DFT results

orthorhombic Ag1 F2 Tl1 [Pmmn]; r2SCAN; density ρ: 8.56 g/cm³; signed distance to the hull of all other phases (positive above): 61 meV atom⁻¹; atomization energy per atom: 3.17 eV/atom
orthorhombic Cl4 O3 Ta2 [Pnma]; an optimally tuned hybrid (PBE-based, with a spin-orbit correction); computed energy difference ΔE_g between the smallest direct and fundamental band gaps using the optimally tuned (OT) hybrid: 0.07 eV
rhombohedral Ca1 Mg1 N4 Zr2 [R-3m]; PBEsol (remark: without LO-TO splitting); ω_max(Γ): 631 cm^-1
tetragonal Ge2 Sm2 Tl1 [P4/mbm]; r2SCAN (remark: 4f levels left out); computed band gap: 0.00 eV
AgPb2SbTe4 [Cmmm], temperature: 300; PET-OMAD, anharmonic (SCPH), at 300 K (on a structure that the potential relaxed and DFT didn't); mean atomic volume at 300 K by SCPH with a machine-learned force field (MLFF): 31.08 Å3/atom
tetragonal Mo1 O8 Y2 Zr1 [P4/nbm]; HSE06; computed band gap: 3.54 eV
tetragonal Br1 F1 Ra1 [P4/nmm]; HSE06; computed band gap: 6.01 eV
hexagonal hafnium nitride [P6₃/mmc]; r2SCAN+rVV10; average volume per atom: 11.5 Å3/atom; vs experiment: HfN (Fm-3m): volume 11.53 Å³/atom (diffraction)